Simulation summary

Compound & Symmetry & Case & Method & Remark & Result & experimental value \\
\hline
FeLa$_4$Sb$_2$S$_{10}$ & Pbcm, orthorhombic & - & revPBE & - & spin magnetic moment μ$_S$ on the iron atom 3.07 μB & - \\
Heusler MnRh$_2$Ge & Fm$\bar{3}$m, cubic & - & r²SCANh & - & net spin moment 1.26 Bohr magnetons per atom & saturation moment per atom 1.16 μB (L2_1 Heusler) \\
reedmergnerite (NaSi$_3$BO$_8$) & - & - & B3LYP & - & K$_0$ 73 GPa & bulk modulus 68.7 GPa (triclinic feldspar, B ordered in T1o, high-pressure powder X-ray diffraction) \\
cesium tin(IV) iodide double perovskite & - & - & PBE+D3 & - & ΔH$_f$ -0.94 eV per atom & - \\
PtPr & Pnma, orthorhombic & - & revTPSS & - & ΔH$_f$ -0.99 eV per atom & PtPr (Cmcm): formation enthalpy -206.9 kJ/mol (298 K, high temperature calorimetry) \\
Sn$_3$CdCs$_2$Se$_8$ & P2$_1$2$_1$2$_1$, orthorhombic & lattice parameters and atomic positions from r2SCAN+rVV10 & HSE06 & - & calculated energy band gap 2.00 eV & band gap 2.16 eV (orthorhombic) \\
tetradymite-type Sb$_2$Te$_2$Se & R$\bar{3}$m, rhombohedral & - & OFR2 & - & ΔH$_f$ -0.18 eV per atom & - \\
tetragonal magnesium fluoride & - & geometry optimized with r2SCAN & HISS & - & calculated E$_g$^dir 10.80 eV & optical gap 11.8 eV (single crystal, approximate one-photon absorption edge) \\
C40 chromium disilicide & - & - & PBE & - & ΔH$_f$ -0.35 eV per atom & formation enthalpy -77.4 kJ/mol (298.15 K) \\
AuCu3-type uranium trialuminide & - & - & rVV10 & - & ΔH$_f$ -0.24 eV per atom & formation enthalpy -114.3 kJ/mol, or -0.2962 eV/atom \\
Al & Fm-3m & - & LDA & - & lattice parameter a 3.982 Å & a = 4.05 Å (99.971% purity) \\
rock-salt LaN & Fm-3m & - & PET-OMat (a learned potential that was trained on PBE), at its own relaxed structure and not DFT's & - & cell volume per atom 18.7 Å^3/atom & volume 18.30 Å³/atom (diffraction) \\
monoclinic thallium gallium diselenide & - & lattice parameters and atomic positions from r2SCAN+rVV10 & DD-r²SCANH with spin-orbit coupling & - & calculated energy band gap 1.91 eV & band gap 1.95 eV (monoclinic, indirect) \\
kyawthuite (bismuth antimonate) & C2/c, monoclinic & - & HSE06+D3 & without LO-TO splitting & top zone-centre optical mode 812 cm⁻¹ & highest zone-centre phonon 783 cm⁻¹ (powder, Raman) \\
Rh$_3$Th$_7$ & P6$_3$mc, hexagonal & - & vdW-DF2 & - & lattice parameter a 10.367 Å; cell parameter along the c axis 6.528 Å & a = 10.02 Å (D10_2) \\
alpha-Zn$_2$BaAs$_2$ & - & - & r²SCANh & - & ΔH$_f$ -0.87 eV per atom & - \\
orthorhombic YFeO3 & Pnma & - & HSE06+D3 & - & spin magnetic moment μ$_S$ on the iron atom 3.96 μB & - \\
Ba$_4$B$_{11}$O$_{20}$F & Cmc2$_1$, orthorhombic & - & r2SCAN & - & calculated energy band gap 5.59 eV & - \\
YB6 & Pm-3m & - & MS2 & - & C$_{33}$ 488 GPa; C$_{44}$ 35.7 GPa; C$_{66}$ 35.7 GPa & - \\
zinc selenide (ZnSe) & - & - & PBE & of the electrons alone, at long wavelengths & refractive index n 2.72; birefringence 0.000 & refractive index 2.44 (at 2000 nm, 298 K) \\
bcc vanadium & - & - & LDA & - & longitudinal sound velocity 6.06 km/s; shear wave velocity 2.03 km/s; Debye temperature T$_D$ 268 K & longitudinal speed of sound 6015 m/s (bcc, polycrystal), transverse speed of sound 2775 m/s (polycrystal), Debye temperature 390 K (bcc, 298 K, calorimetric) \\
NiYC$_2$ & Amm2, orthorhombic & - & B3LYP & - & cell volume per atom 12.4 Å^3/atom & - \\
B11 AgZr & P4/nmm, tetragonal & - & r2SCAN & - & cell parameter along the c axis 6.606 Å & a = 3.471, c = 6.603 Å (B11) \\
CdNa$_2$Ge$_2$S$_6$ & Cc, monoclinic & - & BLYP & it relaxed far from the starting structure & calculated energy band gap 1.88 eV & - \\
Mn$_2$BaP$_2$ & I4/mmm, tetragonal & - & HSE06 & - & lattice parameter a 4.100 Å; cell parameter along the c axis 13.185 Å & a = 4.038, c = 13.065 Å (ThCr2Si2-type tetragonal, 300 K, powder XRD) \\
hexagonal copper(II) sulfide & - & - & optB88-vdW & - & lattice parameter a 3.812 Å; cell parameter along the c axis 16.526 Å & a = 3.8, c = 16.36 Å (covellite) \\
β-manganese sulfide & - & - & r²SCANh & in its own antiferromagnetic order & net spin moment 0.00 Bohr magnetons per atom & - \\
ilmenite magnesium titanate & - & - & PBEsol & - & ΔH$_f$ -3.04 eV per atom & formation enthalpy -1573 kJ/mol (geikielite, rhombohedral, 298 K) \\
Nd2Te3 & Pnma & on the r2SCAN+rVV10 structure & PBE0 & 4f levels left out & calculated energy band gap 0.97 eV & Nd2Te3 (phase not stated): band gap 0.8 eV \\
orthorhombic Ruddlesden–Popper La4310 & Cmce, orthorhombic & - & rVV10 & - & lattice parameter a 5.457 Å; length of lattice vector b 28.121 Å; cell parameter along the c axis 5.572 Å & a = 5.413, b = 27.96, c = 5.462 Å (diffraction, on the paper's own axes) \\
B2 CoTi & - & - & optB86b-vdW & - & cell volume per atom 12.9 Å^3/atom & - \\
pyrochlore La2Hf2O7 & Fd-3m & - & PBEsol & - & ΔH$_f$ -3.60 eV per atom & - \\